Calculated properties

DFT (LDA) run on Ga2PbO4 [#9], ε_biax = +0.75% in the (001) plane finished: cell volume per atom = 15 Å³ per atom [observed: unstrained Ga2PbO4 (P1): volume 15.07 Å³/atom (diffraction)]
DFT-PBE run on LiHTa2O6 [R3], at 20 GPa finished: cell volume per atom = 9 Å³ per atom
MACE-MPA-0 (machine-learned potential) run on NbTiSi4 [#38] finished: cell volume per atom = 15 Å³ per atom
DFT-r2SCAN run on ordered Ta0.5Nb0.5P [#187], 4 GPa finished: cell volume per atom = 16 Å³ per atom
PBEsol+D3 run on α-cristobalite SiO2 [P41212] finished: cell volume per atom = 12 Å³ per atom [observed: volume 14.27 Å³/atom (296 K, diffraction)]
PBE+U run on LiV3O2F6 [P21/c] finished: cell volume per atom = 11 Å³ per atom
DFT (LDA) run on ε-TiH2 [#139], ε_biax = +1% in the (110) plane finished: cell volume per atom = 7 Å³ per atom [observed: unstrained TiH2 (I4/mmm): volume 7.25 Å³/atom (diffraction)]
SevenNet-0 (machine-learned potential) run on GaCuCs2Cl6 [#225] finished: cell volume per atom = 26 Å³ per atom
r²SCAN+rVV10 run on InTe [#194] finished: cell volume per atom = 36 Å³ per atom [observed: InTe (Fm-3m): volume 29.22 Å³/atom (diffraction)]
DFT-PBE run on PbSb2O6-type SrSb2O6 [P-31m] finished: cell volume per atom = 15 Å³ per atom [observed: volume 14.35 Å³/atom (294 K, diffraction)]
GFN1-xTB (tight binding) run on ordered In0.8Al0.2P [#160], ε_biax = -1% in the (0001) plane finished: cell volume per atom = 25 Å³ per atom
DFT-PBE run on MnCu5 [P2/m], +1.5% uniaxial strain along [001] finished: cell volume per atom = 12 Å³ per atom
RPBE run on rutile SnO2, ε_biax = -3% in the (001) plane finished: cell volume per atom = 12 Å³ per atom [observed: unstrained SnO2 (P42/mnm): volume 11.97 Å³/atom (diffraction)]
RPBE run on PtSi [#216], 12 GPa finished: cell volume per atom = 19 Å³ per atom [observed: PtSi (Pnma) at ambient pressure: volume 14.95 Å³/atom (diffraction)]
DFT-PBEsol run on B1 CdO finished: cell volume per atom = 13 Å³ per atom [observed: volume 12.95 Å³/atom (diffraction)]
PET-OMAD-S (machine-learned potential) run on AlScYN3 [#156], +2.4% uniaxial strain parallel to [1-100] finished: cell volume per atom = 11 Å³ per atom
DFT-PBE run on A15 IrNb3 finished: cell volume per atom = 17 Å³ per atom [observed: volume 16.92 Å³/atom (diffraction)]
PET-OMat-S+D3(BJ) (machine-learned potential) run on elpasolite Cs2LiYCl6 [Fm-3m], at 6 GPa finished: cell volume per atom = 24 Å³ per atom [observed: Cs2LiYCl6 (Fm-3m) at ambient pressure: volume 28.82 Å³/atom (diffraction)]
MS2 run on zinc-blende HfC [F-43m], +2.4% uniaxial strain along [111] finished: cell volume per atom = 16 Å³ per atom
DFT-PBE run on Nb2VHfN4 [#10], ε_biax = +0.8% in the (100) plane finished: cell volume per atom = 11 Å³ per atom
DFT-r2SCAN run on CoVSi2 [#123] finished: cell volume per atom = 11 Å³ per atom
DFT-PBEsol run on ordered Hf0.25Zr0.75O2 [#38] finished: cell volume per atom = 11 Å³ per atom
DFT (LDA) run on wurtzite GaN finished: cell volume per atom = 11 Å³ per atom [observed: volume 11.52 Å³/atom (diffraction)]
PBE+D4 run on SiC [#8] finished: cell volume per atom = 11 Å³ per atom [observed: SiC (R3m): volume 10.33 Å³/atom (diffraction)]